W2MoReTe8 (space group Pm, #6)
functional: DFT (PBEsol)
DOS near E_F (about ±0.4 eV): 0.365 states/eV per atom

C54 TiSi2 (space group Fddd), -2% biaxial strain in the (001) plane
functional: PET-OMat-S (machine-learned potential)
atomic volume: 13.7 Å³/atom
experiment: unstrained TiSi2 (Fddd): volume = 14.14 Å³/atom (diffraction)

half-Heusler TiNiSi
functional: r2SCAN meta-GGA
atomic volume: 14.2 Å³/atom
experiment: TiNiSi (Pnma): volume = 13.19 Å³/atom (diffraction)

B2 CoAl (space group Pm-3m), +2.25% uniaxial strain along [001]
functional: PET-MAD-S 1.6 (machine-learned potential)
remark: without LO-TO splitting
highest-frequency Γ mode without LO–TO splitting: 347 cm^-1

TlSbSe2 (space group R-3m)
functional: r2SCAN meta-GGA
density: 6.983 g cm⁻³
mean nearest-neighbour (NN) spacing: 2.991 Å
a-axis lattice constant: 4.186 Å
⟨d_NN⟩ (Sb site, 6-fold coordination): 2.900 Å

HgZnSeTe (space group R3m)
functional: DFT-LDA
bulk modulus: 56 GPa

Hf2GeSiO8 (space group I-4, #82), +0.8% biaxial strain in the (001) plane
functional: DFT (PBEsol)
half-trace of the in-plane stress tensor (compression negative): 4.042 GPa

ZrWMo2Se2Te6 (space group Pm, #6)
functional: DFT (PBE)
computed electronic band gap: 0.00 eV

HfSnO4 (space group Cmmm)
functional: DFT (PBE)
E_f: -2.59 eV/atom

C5Si (space group P3m1, #156), -0.75% biaxial strain in the (0001) plane
functional: DFT (PBEsol)
a-axis lattice constant: 2.695 Å
c lattice constant: 6.764 Å
density: 3.441 g cm⁻³
mean nearest-neighbour (NN) spacing: 1.582 Å
minimum first-shell coordination distance d_min of C: 1.524 Å
distance from C to its farthest first-shell neighbor: 1.638 Å

WNb2Mo3Co7 (space group R3m, #160)
functional: r2SCAN meta-GGA
remark: doubtful
atomic volume: 13.2 Å³/atom

Ga2TeSe (space group R3m, #160)
functional: GW (G0W0@PBE)
computed electronic band gap: 0.80 eV
experiment: GaTe0.5Se0.5 (alloy, monoclinic, C2/m): band gap = 1.8 eV (nanostructure, photoluminescence)

Ti6InPb (space group P-6m2, #187), -1% biaxial strain in the (11-20) plane
functional: DFT-LDA
strain energy E_s: 2.314 meV per atom
half-trace of the in-plane stress tensor (compression negative): -1.680 GPa

Zn4SSe2Te (space group Amm2, #38)
functional: DFT-LDA
remark: doubtful
ε_∞ (isotropic average): 7.975
isotropically averaged refractive index n(λ → ∞): 2.824

Hf3S4Se2, free-standing 2D crystal, -1% uniaxial strain in its plane, at right angles to a shortest lattice vector
functional: DFT (PBE)
computed direct band gap: 1.102 eV

TiPdSi2 (space group Pmc21, #26)
functional: DFT (PBE)
a-axis lattice constant: 3.749 Å
b-axis length: 10.23 Å
c lattice constant: 6.219 Å
density: 5.859 g cm⁻³
mean nearest-neighbour (NN) spacing: 2.481 Å
minimum first-shell coordination distance d_min of Si: 2.407 Å

Si2CGe (space group P-4m2, #115)
functional: optB88-vdW
atomic volume: 15.5 Å³/atom

HfGe3O8 (space group Amm2, #38)
functional: DFT (PBE)
computed direct band gap: 1.806 eV

Ba2OS (space group R-3m), -1% biaxial strain in the (0001) plane
functional: HSE06@PBE
computed direct band gap: 3.109 eV

VTaNbC3 (space group C2/m, #12), C2/m order with 56% unlike pairs
functional: r2SCAN meta-GGA
E_f: -0.64 eV/atom

wurtzite CdSe (space group P63mc)
functional: HSE06@PBE
computed direct band gap: 1.433 eV
experiment: band gap = 1.74 eV (α, 298 K)

ReSeTe (space group P-6m2)
functional: rev-vdW-DF2
atomic volume: 22.8 Å³/atom

BaCaZr2O6 (space group Amm2, #38)
functional: DFT (PBEsol)
electron effective mass: 0.78 m₀

SnSi3O8 (space group P3, #143), at 1.5 GPa
functional: r2SCAN meta-GGA
computed direct band gap: 4.256 eV